Calculated properties

With GGA-PBE, we obtain for trigonal In<sub>3</sub>PAs<sub>2</sub> (space group P3m1, No. 156) (at the lattice parameters of In<sub>3</sub>PSb<sub>2</sub>) a calculated electronic band gap of 0.00 eV. In experiments on unstrained In3PAs2 (alloy, F-43m), the band gap is 0.7 eV (0 K, transmission edge and photoluminescence).

Calculations on GaMn (space group Pm-3m) with MACE-MPA-0 (machine-learned potential) (remark: not the ground state) yield a formation enthalpy of -0.12 eV per atom.

Calculations on gamma-Zn<sub>3</sub>P<sub>2</sub>O<sub>8</sub> (+2% uniaxial strain parallel to [010]) with PET-OMAD-S (machine-learned potential) yield an E<sub>strain</sub> of 0.729 meV per atom and a uniaxial normal stress (compression negative) of 0.950 GPa.

Calculations on Si2GeSn (space group P-4m2) (-3% uniaxial strain along [001], other dimensions held) with HSE06@PBE yield a calculated electronic band gap of 0.64 eV.

With vdW-DF-C09, we obtain for rhombohedral Al<sub>5</sub>P<sub>3</sub>As<sub>2</sub> (space group R3m, No. 160) (at the lattice parameters of Ga<sub>5</sub>P<sub>3</sub>As<sub>2</sub>) a calculated lowest direct band-gap energy E<sub>dir</sub> of 2.190 eV.

Calculations on tetragonal ScAlO<sub>3</sub> (space group I4/mcm, No. 140) with GW (G0W0 from PBE) yield a calculated electronic band gap of 4.84 eV.

Calculations on brannerite-type CdV<sub>2</sub>O<sub>6</sub> with GGA-PBEsol yield a calculated electronic band gap of 2.12 eV.

With LDA, we obtain for tetragonal FeCo<sub>2</sub>Ni (space group P4/mmm, No. 123) (+1% uniaxial strain parallel to [100]) a spin polarization near the Fermi level of -27.79 %, a largest local spin magnetic moment μ<sub>spin</sub> of 2.390 μB, an E<sub>strain</sub> of 0.534 meV per atom and a uniaxial normal stress (compression negative) of 1.737 GPa.

With PBE0@PBE, we obtain for a 2D form of SnW<sub>3</sub>Se<sub>6</sub>Te<sub>2</sub> (remark: doubtful: the step to a band edge, which was taken from another method's bands, may not hold here) a calculated electronic band gap of 0.82 eV.

With PBE+U, we obtain for rhombohedral ScBiFe<sub>2</sub>O<sub>6</sub> (space group R3, No. 146) a lattice parameter a of 5.428 Å and a c of 14.10 Å.

With Tersoff (force field), we obtain for monoclinic GeSi<sub>2</sub> (space group C2/c, No. 15) a cell volume per atom of 20.9 A^3/atom.

With SevenNet-0 (machine-learned potential), we obtain for cubic SrPb<sub>3</sub> (space group Pm-3m, No. 221) a cell volume per atom of 32.0 A^3/atom. Experimentally, SrPb3 (P4/mmm) has a volume of 30.84 Å³/atom (diffraction).

Calculations on trigonal MgZnO<sub>2</sub> (space group P3m1, No. 156) (-3% uniaxial strain parallel to [0001]) with revPBE yield a calculated lowest direct band-gap energy E<sub>dir</sub> of 1.922 eV. Experimentally, MgZnO2 (alloy, P63mc) has a band gap of 4.5 eV (film).

With GGA-PBEsol, we obtain for hexagonal TiSe (space group P6<sub>3</sub>/mmc, No. 194) ((0001) in-plane biaxial strain of -1.2%) a cell volume per atom of 16.2 A^3/atom. When unstrained TiSe (P63/mmc) is measured, the volume is 17.06 Å³/atom (diffraction).

With GGA-PBE, we obtain for tetragonal Sc<sub>2</sub>AgCuCl<sub>8</sub> (space group P-4, No. 81) ((110) in-plane biaxial strain of +3%) (remark: doubtful) a directionally averaged hole effective mass (harmonic mean) of 7.468 m0.

With PET-OMat-S+D3(BJ) (machine-learned potential), we obtain for ZnCdBi4O12 (space group Pm) (+1.6% biaxial strain in the (100) plane) an E<sub>strain</sub> of 3.426 meV per atom and a ⟨σ<sub>∥</sub>⟩ (tension positive) of 2.382 GPa.

With HSE, we obtain for rhombohedral BiSb<sub>3</sub>S<sub>2</sub>Te<sub>4</sub> (space group R3m, No. 160) ((001) in-plane biaxial strain of +2.4%) (remark: doubtful: the gap is so narrow that the bands may be crossed or inverted) a calculated lowest direct band-gap energy E<sub>dir</sub> of 0.119 eV.

Calculations on orthorhombic Pd<sub>3</sub>Sn (space group Pmmn, No. 59) ((100) in-plane biaxial strain of +1.6%) with GGA-PBEsol yield a maximum first-shell Sn–neighbour separation r<sub>max</sub> of 2.903 Å and a (100) out-of-plane strain of -1.528 %.

Calculations on Co6Cu (space group P-3m1) with LDA yield a net magnetic moment μ of 1.31 μB per atom.

With HSE06@PBE, we obtain for tetragonal Sr<sub>2</sub>ZrSnO<sub>6</sub> (space group I4/m, No. 87) (-2.4% biaxial strain parallel to (100), zero out-of-plane strain) a calculated lowest direct band-gap energy E<sub>dir</sub> of 6.501 eV.

With PBE+U, we obtain for tetragonal BaTiO<sub>2</sub>S (space group P4/mmm, No. 123) a directionally averaged hole effective mass (harmonic mean) of 0.616 m0, a modulus of rigidity (Hill average) of 67.79 GPa, a Young's modulus E in the Hill approximation of 169.0 GPa, a C11 of 212.0 GPa and a C12 of 135.8 GPa.

Calculations on trigonal Ge<sub>2</sub>SbAuTe<sub>5</sub> (space group P3m1, No. 156) with GGA-PBEsol yield a formation enthalpy of -0.07 eV per atom.

With GLLB-SC, we obtain for orthorhombic AlB<sub>3</sub>N<sub>4</sub> (space group Pmm2, No. 25) (remark: doubtful) a directionally averaged hole effective mass (harmonic mean) of 1.154 m0.

With r²SCAN, we obtain for trigonal PbIrPAs (space group P3m1, No. 156) ((0001) in-plane biaxial strain of -1%) a (0001) out-of-plane strain of 0.441 %.